Computed values

Crystal; Space group; Case; Theory; Remark; Result; expt.
CsMn2P2; #139; FM ordering; PBEsol; -; "DOS near E_F (about ±0.4 eV) 0.678 states/eV per atom; spin polarization near the Fermi level -60.11 %; maximum local spin moment 1.792 Bohr magnetons"; CsMn2P2 (I4/mmm): ordered moment = 2.94 μB (for Mn, at 3.5 K, by neutron diffraction, on a powder)
SbSI; #62; Pna2_1 starting structure; PBE+D3(BJ); -; E − E(Pnma) 0.00 meV/atom; -
WZr3Si4; #6; same cell size and shape as WTi3Si4; r²SCAN; -; DOS near E_F (about ±0.2 eV) 0.413 states/eV per atom; -
Sb2SeTe2; -; 2D slab; LDA; -; conduction-band effective mass 0.09 m_0; -
BaCaZr2O6; Pmm2; -; PBEsol; -; theoretical energy band gap 3.20 eV; -
TiZrS4; P-6m2; -; rev-vdW-DF2; doubtful: it includes the strain energy of another functional's geometry; formation energy per atom -1.39 eV per atom; -
zinc blende GaAs; #216; -; r²SCAN; -; cell volume per atom 22.8 Å3/atom; volume = 22.59 Å³/atom (diffraction)
InAlPSb; R3m; +1% biaxial strain in the (0001) plane; SevenNet-l3i5 (machine-learned potential); -; lowest Γ-point phonon frequency excluding acoustic modes (imaginary reported as negative) 60.85 cm-1; -
ScGaAl4N6; #8; -; PBE; doubtful: it includes the strain energy of another functional's geometry; formation energy per atom -1.40 eV per atom; -
ordered Ba0.5Sr0.5TiO3; #44; +2.4% strain along [100], no Poisson relaxation; PET-MAD-S 1.6 (machine-learned potential); -; "E_strain 5.384 meV/atom; σ_uniaxial (tensile > 0) 5.576 GPa"; -
CoCu2Ni; #8; -; PBEsol; -; cell volume per atom 10.9 Å3/atom; -
FePd; #194; +2% isotropic strain within the (0001) plane; PBEsol; doubtful; E_strain 11.17 meV/atom; -
MnZrO3; #148; +1.6% strain along [1-100], no Poisson relaxation; PET-OMat-S (machine-learned potential); -; "E_strain 2.572 meV/atom; σ_uniaxial (tensile > 0) 4.017 GPa"; -
CdCu3O4; #6; -; revPBE+D3(BJ); -; electronic DOS g(E_F) 0.526 states/eV per atom; -
LiC12; P6/mmm; +2.4% uniaxial strain along [1-100]; LDA; doubtful: it includes the strain energy of another functional's geometry; E_strain 22.78 meV/atom; -
ZrSe2; #164; -; GFN1-xTB (tight binding); "doubtful: it relaxed to a cell whose proportions differ from the given one's by over 8%; without LO-TO splitting"; highest Γ-point phonon frequency 188 cm-1; -
ordered Mn3Ga0.5Al0.5; #65; +2.4% isotropic strain within the (001) plane; PBEsol; -; cell volume per atom 12.4 Å3/atom; -
GeSiAs2O; #9; -1.2% isotropic strain within the (100) plane; PET-MAD-S 1.6 (machine-learned potential); -; cell volume per atom 20.4 Å3/atom; -
rock salt SiC; -; [111] axis strained uniaxially by +3.6%; PBE+D3(BJ); -; lowest Γ-point phonon frequency excluding acoustic modes (imaginary reported as negative) 358.4 cm-1; -
Ge7C; #38; -; PBEsol; -; DOS near E_F (about ±0.2 eV) 0.136 states/eV per atom; -
ordered Sn0.25Ge0.25Si0.5O2; #1; +0.5% isotropic strain within the (001) plane; PBE; -; cell volume per atom 16.5 Å3/atom; -
AgSbS2; #47; -; r2SCAN+D4; -; "DOS near E_F (about ±0.2 eV) 0.514 states/eV per atom; average Fermi velocity 5.498 10⁵ m/s"; -
VNbN2; #156; -; MACE-MPA-0 (machine-learned potential); doubtful: it relaxed to a cell whose proportions differ from the given one's by over 8%; bulk modulus B_0 177 GPa; -
Cr2FeRuN; #123; pressurized to 1.5 GPa; PBE; -; cell volume per atom 10.8 Å3/atom; -
HfZr3O8; I-42m; at 12 GPa; HSE06@PBE; -; theoretical energy band gap 6.12 eV; -
ordered CdS0.25Se0.5Te0.25; #6; -1% isotropic strain within the (001) plane; r²SCAN; -; cell volume per atom 29.2 Å3/atom; -
Ru3Al; #225; -; MACE-MPA-0 (machine-learned potential); -; cell volume per atom 13.9 Å3/atom; -
Sc4InBN6; #156; -; HSE06; -; theoretical energy band gap 1.73 eV; -
NbP; #225; -; PBE; -; formation energy per atom -0.65 eV per atom; -
TaW2ReS8; P2/m; -; LDA; -; DOS near E_F (about ±0.4 eV) 0.517 states/eV per atom; -
HfTiSi4; Amm2; -1.5% uniaxial strain along [001]; PBE; -; "E_strain 1.735 meV/atom; σ_uniaxial (tensile > 0) -2.306 GPa"; -
Tb2PtNi6Sn4; #166; -; PBE; 4f levels left out; theoretical gap between occupied and unoccupied bands at the sampled k-points (may overestimate the band gap, reported as 0 below 0.1 eV) 0.00 eV; -